Computed values

Compound & Space group & Case & experiment & Theory & Remark & Result \\
\hline
lead(II) iodide & - & bismuth substituting for lead in a sheet, 1 in 12 & - & DFT-r2SCAN & - & ionization energy 4.01 eV \\
ordered Ge0.5Si0.5O2 & Cmmm, no. 65 & - & - & DFT-PBE & - & formation energy from the elements -2.00 eV per atom \\
ordered MoS1.25Te0.75 & Pm, no. 6 & - & - & PBE+D3(BJ) & - & formation energy from the elements -0.69 eV per atom \\
chromium tantalate & Cmmm, no. 65 & - & CrTaO4 (alloy, P42/mnm): shear modulus 107 GPa, Young's modulus 268 GPa & DFT-PBE & - & Voigt–Reuss–Hill shear modulus 102.1 GPa; Young's modulus (Voigt–Reuss–Hill average) 264.1 GPa; largest atomic spin magnetic moment 2.784 μB; Poisson's ratio (Hill) 0.293; polycrystalline longitudinal sound velocity 6.864 km s⁻¹; transverse acoustic velocity v_T in polycrystalline form 3.711 km s⁻¹ \\
gamma-yttrium pyrosilicate & - & (010) surface plane, 5.4 Å film & - & DFT-PBEsol & - & surface energy 1.14 J/m^2 \\
ordered Cd0.2Zn0.8Se & I-4m2, no. 119 & (100) surface plane, 6.2 Å film & - & DFT (LDA) & - & ionization energy 5.75 eV \\
gallium antimonide & Pa-3, no. 205 & (001) surface plane, 11.3 Å film & - & DFT-PBE & doubtful & density of states within about 0.2 eV of the Fermi energy 0.067 states/eV per atom \\
CsCl-type MnPd & - & (110) surface plane, 4.3 Å film & - & DFT-PBEsol & not the ground state & ⟨d_NN⟩ 2.601 Å; vertical distance between the film's topmost and bottommost nuclei 2.293 Å; shortest interatomic distance d_min 2.601 Å \\